We ran DFT (PBE) on BaFe2S3 [Cmcm, orthorhombic] (uniaxial strain ε = +1.5% along [100]) (remark: doubtful) and found that its volume is 20.4 Å³/atom. Measurements on unstrained BaFe2S3 (Cmcm) find a volume of 21.70 Å³/atom (diffraction).
We ran SevenNet-l3i5 (machine-learned potential) on AgCuIn [P3m1, trigonal] and found that its formation energy is 0.07 eV/atom.
We ran SevenNet-l3i5 (machine-learned potential) on PdNi [Pmmn, orthorhombic] and found that its shear modulus (Hill average) is 65.86 GPa, its Young's modulus (Hill average) is 176.5 GPa, its Poisson's ratio (Hill average) is 0.340, its longitudinal speed of sound in a polycrystal is 5.111 km/s, its transverse speed of sound in a polycrystal is 2.518 km/s and its elastic Debye temperature is 356.2 K.
We ran MACE-MPA-0 (machine-learned potential) on MnFe [P4/mmm] (+2.4% uniaxial strain along [001], other dimensions held) and found that its lowest optical phonon at the zone centre (negative if imaginary) is 69.67 cm⁻¹.
When YNbO4 [P-4m2] is calculated with HSE06@PBE, the calculated band gap is 3.80 eV. Measurements on YNbO4 (C2/c) find an optical gap of 4.4 eV (at an unstated temperature, from Tauc plots of transmittance, on a single crystal).
We ran DFT (PBE) on Si2As2O [Cmc21, orthorhombic] and found that its lowest optical phonon at the zone centre (negative if imaginary) is 72.87 cm⁻¹, its mean electronic relative permittivity is 8.576 and its long-wavelength refractive index (mean over directions) is 2.929.
We ran DFT (PBEsol) on Heusler Co2MnSi [Fm-3m, cubic] and found that its volume is 10.7 Å³/atom. In experiments on it, the volume is 11.09 Å³/atom (diffraction).
We ran DFT (PBEsol) on CoNi3SiGe3 [Pm] and found that its formation energy is -0.42 eV/atom.
We ran PBE0@PBE on Y2O3 [R-3c, rhombohedral] and found that its calculated smallest direct gap is 7.064 eV. Measurements on Y2O3 (Ia-3) find a band gap of 5.6 eV (approximate).
When HfTi6C2N5 [R3m, rhombohedral] is calculated with DFT (PBEsol), the density of states within about 0.4 eV of the Fermi level is 0.328 states/eV per atom.
We ran DFT (PBEsol) on LiScS2 [R-3m] and found that its lowest optical phonon at the zone centre (negative if imaginary) is 193.9 cm⁻¹ and its mean electronic relative permittivity is 7.200.
When a sheet of ScAsSe2Te is calculated with DFT (PBEsol), the lattice constant a is 3.881 Å, the mean distance to the nearest neighbour is 2.707 Å and the height between the outermost atoms is 6.388 Å.
We ran DFT-LDA on GeS2 [Pa-3] (remark: doubtful: it includes the strain energy of another functional's geometry) and found that its energy relative to the I-42d structure is 273.2 meV/atom.
We ran RPBE on Sn2GeTe3 [P-3m1] and found that its calculated band gap is 0.15 eV.
When ordered W0.25Mo0.75Te2 [Pmm2, orthorhombic] (+1.6% equibiaxial strain in (010), other strain components zero) is calculated with TASK, the hole mass (harmonic mean over directions) is 1.140 m_e.
When Ag3Sn [Pm-3m, cubic] is calculated with DFT (PBE), the bulk modulus is 79 GPa.
We ran DFT (PBEsol) on InAlO3 [R-3c, rhombohedral] and found that its density is 6.331 g/cm³, its mean distance to the nearest neighbour is 1.943 Å, its lattice constant a is 5.182 Å, its lattice constant c is 12.84 Å and its mean distance from the In site to its 12 nearest neighbours is 2.627 Å.
When ordered Cd0.25Zn0.75O [Amm2, orthorhombic] is calculated with MACE-MPA-0 (machine-learned potential), the lowest optical phonon at the zone centre (negative if imaginary) is 60.55 cm⁻¹.
When Li2Co3SbO8 [R-3m, rhombohedral] is calculated with DFT (PBEsol), the formation energy is -1.52 eV/atom.
When NbZr2O6 [P-3m1] (+2.4% biaxial strain in the (0001) plane) is calculated with r2SCAN meta-GGA, the volume is 10.9 Å³/atom.
When Ti3NbSi2Pb2 [Pmmm, orthorhombic] (under an applied pressure of 16 GPa) is calculated with r2SCAN meta-GGA, the volume is 16.3 Å³/atom.
We ran HSE06@PBE on a sheet of CdZnCl4 (+3.6% biaxial strain in its plane) and found that its ionization potential is 8.96 eV.
When MoReS2Te2 [P-6m2] is calculated with PBE+D3(BJ), the volume is 19.7 Å³/atom.
We ran r2SCAN meta-GGA on ordered W0.5Mo0.5S1.25Se0.75 [Cm, monoclinic] (applied [001]–[010] shear of +6.75%) and found that its calculated smallest direct gap is 1.483 eV.
We ran DFT-LDA on Al7Ga2P3As6 [Cm, monoclinic] (uniaxial strain ε = -1.5% along [100]) and found that its hole mass (harmonic mean over directions) is 0.231 m_e.
We ran DFT (PBE) on PtAgCu2 [P2/m, monoclinic] ((001) plane strained biaxially by -1%) and found that its density of states within about 0.2 eV of the Fermi level is 0.346 states/eV per atom and its mean Fermi velocity is 7.216 10⁵ m/s.
We ran TPSS on a freestanding sheet of BiSbSTe2 and found that its ionization potential is 5.26 eV.
When LaLuAl2O6 [P4/mmm, tetragonal] (under an applied pressure of 5 GPa) is calculated with r2SCAN meta-GGA, the volume is 10.1 Å³/atom.
When Cs2CdSe2O6 [R-3m, rhombohedral] is calculated with DFT (PBEsol) (remark: without LO-TO splitting), the highest zone-center phonon is 779 cm-1.
When CrMoN2 [P-3m1, trigonal] is calculated with BLYP, the formation energy is -0.59 eV/atom.
We ran MACE-MPA-0 (machine-learned potential) on ordered In0.5Ga0.5P0.5As0.5 [P3m1, trigonal] ((0001) plane strained biaxially by -0.8%) (remark: without LO-TO splitting) and found that its highest zone-center phonon is 301 cm-1.
We ran rigid-ion Morse (force field) on hexagonal Gd2O3 ((0001) plane strained biaxially by -1%) and found that its volume is 14.8 Å³/atom. In experiments on unstrained Gd2O3 (Ia-3), the volume is 15.70 Å³/atom (diffraction).